First-principles data

At the MACE-MPA-0 (machine-learned potential) level, SrZrCo2 (space group P4/mmm) shows a bulk modulus of 59 GPa.
At the HSE12s level, In1 Os2 Ta1 (space group Fm$\bar{3}$m) shows a volume of 15.9 Å³ per atom.
According to r²SCAN, Br1 Cl1 Sr1 (space group R$\bar{3}$m) (-1% (11$\bar{2}$0) biaxial strain) (remark: without LO-TO splitting) has a highest zone-center phonon of 179 cm⁻¹.
According to HSE, MgZn3W4O16 (space group P2) has a calculated band gap of 4.48 eV.
At the PET-MAD-S 1.6 (machine-learned potential) level, Al2 Pt3 Sr1 (space group P6/mmm) shows a volume of 18.3 Å³ per atom. Measurements on Al2 Pt3 Sr1 (P6/mmm) find a volume of 18.02 Å³/atom (293 K, diffraction).
At the LDA level, D022 titanium trialuminide shows a formation energy of -0.42 eV per atom. Experiment gives it a formation enthalpy of -34 kcal/mol.
At the r²SCAN level, Mn$_2$N (dimanganese nitride) (space group P6$_3$/mmc) (at a pressure of 6 GPa) (remark: without LO-TO splitting) shows a highest zone-center phonon of 600 cm⁻¹.
At the GGA-PBEsol level, Br5 Cl1 Cs2 Li4 (space group I$\bar{4}$2m) (at a pressure of 0.5 GPa) shows a volume of 27.5 Å³ per atom.
At the HSE level, Cl6 Na1 Rh1 (space group R$\bar{3}$) shows an elastic constant C11 of 25.16 GPa, an elastic constant C12 of 11.45 GPa, an elastic constant C13 of 9.93 GPa, an elastic constant C33 of 35.01 GPa and an elastic constant C44 of 3.15 GPa.
According to AK13, Ba$_2$AlTaO$_6$ (barium aluminum tantalate) (space group Fm$\bar{3}$m) (remark: doubtful) has a hole mass (harmonic mean over directions) of 1.410 m_e.
At the HSE level, ordered Mg$_{0.25}$Zn$_{0.75}$Te (space group R3m) shows a calculated band gap of 2.23 eV. Experimentally, Mg0.25Zn0.75Te (alloy, F-43m) has a band gap of 2.4 eV (UV-vis-NIR transmittance).
At the MACE-MPA-0 (machine-learned potential) level, O4 Sc1 Y1 (space group Cm) shows a bulk modulus of 164 GPa.
According to r²SCAN, Pb2GeSi (space group P3m1) has a formation energy of 0.33 eV per atom.
At the GGA-PBEsol level, Ti2AlN (space group R-3m) shows a phonon-limited resistivity at 300 K of 21.3 μΩ cm. When Ti2AlN (P63/mmc) is measured, the resistivity is 25 μΩ cm (300 K, residual resistivity ratio 8.6).
According to GGA-PBEsol, Ba2BiI (space group R-3m) has an elastic constant C13 of 15.66 GPa, an elastic constant C33 of 25.34 GPa, an elastic constant C44 of 15.97 GPa, a Poisson's ratio (Hill average) of 0.263, a longitudinal speed of sound in a polycrystal of 2.575 km/s and a transverse speed of sound in a polycrystal of 1.461 km/s.
At the r²SCAN level, Ti6O (space group P-31m) (+3.6% uniaxial strain along [0001]) shows a lattice constant a of 5.065 Å, a lattice constant c of 4.897 Å, a density of 4.628 g/cm³, a mean distance to the nearest neighbour of 2.104 Å, a shortest distance from O to its first shell of neighbours of 2.104 Å and a longest distance from O to its first shell of neighbours of 2.104 Å. In experiments on unstrained Ti6O (P-31m), a = 5.13, c = 4.74 Å (diffraction).
According to GGA-PBEsol, Mo3 S2 Se1 Te3 (space group Cm) (at a pressure of 6 GPa) has a calculated band gap of 0.36 eV.
At the GGA-PBEsol level, Ag1 Cu2 Rb1 Se1 Te1 (space group Cm) shows a volume of 29.6 Å³ per atom.
According to PET-OMAD-S (machine-learned potential), Cd4 Hg1 S1 Te4 (space group R3m) has an elastic constant C44 of 11.57 GPa, a Poisson's ratio (Hill average) of 0.356, a longitudinal speed of sound in a polycrystal of 3.147 km/s, a transverse speed of sound in a polycrystal of 1.488 km/s and an elastic Debye temperature of 156.5 K.
According to r²SCAN, Al3 Co4 Ti1 (space group Im$\bar{3}$m) (remark: doubtful: a missing or small moment may come from starting with too little spin, or none) has an energy of mixing from TiCo and AlCo in the Pm-3m structure of -1.263 meV/atom.
According to r²SCAN+D3(BJ), C2 Hg1 N2 S2 (space group P2$_1$/c) has a lattice constant a of 5.982 Å, a lattice constant b of 4.070 Å, a lattice constant c of 11.01 Å, a density of 3.924 g/cm³, a mean distance to the nearest neighbour of 1.481 Å and a β of the conventional cell of 90.65 °. Measurements on C2 Hg1 N2 S2 (C2/m) find a density of 3.71 g/cm³.
According to SCAN, Al1 In5 P6 (space group P$\bar{3}$1m) (remark: doubtful: it includes the strain energy of another functional's geometry) has an energy of mixing from AlP and InP in the P63/mmc structure of 34.44 meV/atom.
At the PBEsol+D3(BJ) level, Cs1 Li2 Sb1 (space group R$\bar{3}$m) shows a lowest optical phonon at the zone centre (negative if imaginary) of 44.03 cm⁻¹.
At the rSCAN level, zinc-blende AlAs (space group F-43m) (+0.75% biaxial strain in the (110) plane) shows an energy relative to the unstrained cell of 1.254 meV/atom and a mean in-plane stress, positive in tension of 1.206 GPa.